Simulation summary

According to rev-vdW-DF2, trigonal HfTiVTe6 in P3m1, No. 156 (ε_biax = -0.8% in the (0001) plane) has a magnetization M of 0.1 μ_B/atom. At the DFT (r2SCAN) level, Y2Pt10Al3Ga in Amm2 shows an E_f of -1.1 eV/atom. At the HSE03 level, monoclinic LiFeI4 in P2/m, No. 10 (AFM stacking of FM (001) layers) (remark: doubtful: a label or description may not fit the structure that was computed) shows a calculated band gap of 0.8 eV. At the DFT (r2SCAN) level, rhombohedral AcCd2BiO6 in R3, No. 146 (ε_biax = -1.2% in the (0001) plane) shows a conduction-band effective mass of 0.29 mₑ. According to DFT (LDA), C10H6Cl2N2S2 in P-1 (at 3 GPa) has a calculated band gap of 2.2 eV. According to PET-MAD-S 1.6 (machine-learned potential), U2W in I4/mmm has an E_f of 0.2 eV/atom. According to SCAN+rVV10, monoclinic InSH in Pm, No. 6 (uniaxially strained by +1% along [001]) has a calculated min. direct gap of 1.966 eV. At the HISS level, IrNi3Cu4 in Cmm2 shows a DOS within ~0.2 eV of EF of 0.246 states/eV per atom, a spin polarization near EF of 1.66 % and a maximum atom-resolved spin moment of 0.974 μB. According to DFT-PBEsol, MgBeZn2O4 in I-42m has an E_f of -2.1 eV/atom. At the SevenNet-l3i5 (machine-learned potential) level, TaSe2 in P21/c shows a volume per atom of 22 Å³/atom. Measurements on TaSe2 (P63/mmc) find a volume of 21.67 Å³/atom (diffraction). At the PET-OMat-S (machine-learned potential) level, hexagonal Pd7AuIn4 in P-6m2, No. 187 shows a c44 of 11.96 GPa, a Voigt-Reuss-Hill Poisson ratio ν_VRH of 0.406, a longitudinal wave velocity of the polycrystalline aggregate of 3.745 km s⁻¹, an aggregate shear-wave velocity VS of 1.487 km s⁻¹ and an elastic Debye temperature θD of 193.3 K. According to BEEF-vdW, hexagonal Mg3Y3PtAuAl in P-6, No. 174 has an E_f of -0.6 eV/atom. According to DFT-PBEsol, rhombohedral Fe3Al3Si in R-3m, No. 166 (remark: without LO-TO splitting) has a highest phonon wavenumber at q = 0 (without LO–TO splitting) of 463 cm⁻¹. According to DFT (LDA), orthorhombic Ni3Cu3Ga2 in Pmmm, No. 47 (remark: doubtful) has a DOS within ~0.2 eV of EF of 0.367 states/eV per atom. At the DFT (r2SCAN) level, tetragonal RhSn2 in I4/mcm, No. 140 (ε_biax = -1% in the (001) plane) shows a cell length a of 6.372 Å, a lattice parameter c of 5.778 Å, a mass per unit volume of 9.636 g cm⁻³, a ⟨dNN⟩ of 2.790 Å, a minimum first-shell coordination distance d_min of Rh of 2.790 Å and a maximum first-shell Rh–neighbour separation r_max of 2.889 Å. When unstrained RhSn2 (CoGe2 type) is measured, the density is 9.39 g/cm³ (low-temperature form). When unstrained RhSn2 (CuAl2 type, I4/mcm) is measured, a = 6.411, c = 5.654 Å. At the v2-sregTM level, cubic MnCo2Al in Fm-3m, No. 225 (ε_biax = -0.8% in the (110) plane) shows a DOS within ~0.2 eV of EF of 0.476 states/eV per atom, an average Fermi velocity of 1.703 10⁵ m/s, a spin polarization near EF of 89.01 % and a maximum atom-resolved spin moment of 2.577 μB. At the hybrid DFT (HSE06) level, NaCuZrSe3 in Cmcm (on the lattice of NaCuZrS3) shows a calculated min. direct gap of 0.761 eV. In the lab, unstrained NaCuZrSe3 (Pnma) shows a band gap of 1.0 eV (powder, diffuse reflectance). According to MN12-SX, monoclinic C2H10N2OSe3W in P21/c, No. 14 has a calculated min. direct gap of 2.909 eV. According to DFT (r2SCAN), rhombohedral CsNaTlBi in R3m, No. 160 has a volume per atom of 42 Å³/atom. According to HSE12, Pt7Cu in Fm-3m (at 2.5 GPa) has a calculated band gap of 0.0 eV. At the MACE-MPA-0 (machine-learned potential) level, Mg4IrNiIn2 in P-6m2 (on the lattice of Mg4IrPtIn2) shows an arithmetic mean of the Voigt and Reuss shear moduli of 24.89 GPa, a VRH Young's modulus of 65.57 GPa, a c11 of 102.5 GPa, a c12 of 69.73 GPa, a c13 of 21.25 GPa and a c33 of 113.3 GPa. According to DFT (r2SCAN), tetragonal NaLiInGaS4 in I-4, No. 82 has a calculated band gap of 3.0 eV. According to hybrid DFT (HSE06), hexagonal Fe6CSi2 in P-62m, No. 189 (ferromagnetic order) has a DOS within ~0.2 eV of EF of 0.210 states/eV per atom, a spin polarization near EF of 31.72 % and a maximum atom-resolved spin moment of 2.726 μB. At the DFT (r2SCAN) level, Zn6GeO8 in Fm-3m (at 6 GPa) shows a volume per atom of 13 Å³/atom.